Simulation summary

Q: What does MACE-MPA-0 (machine-learned potential) give for SiC2N4 in Pn-3m?
A: The atomic volume is 21.2 Å3/atom.

Q: What does PET-OMat-S (machine-learned potential) give for Ni3Fe in P4/mmm?
A: The atomic volume is 11.0 Å3/atom.
As measured, Ni3Fe (Pm-3m) has a volume of 11.14 Å³/atom (diffraction).

Q: What does SevenNet-0 (machine-learned potential) give for Sr2CuO2BrI in I4mm (remark: doubtful: it relaxed to a cell whose proportions differ from the given one's by over 8%)?
A: The atomic volume is 24.5 Å3/atom.

Task: estimate the PBEsol result for ScTiRu6B in F-43m.
Answer: atomic volume 13.6 Å3/atom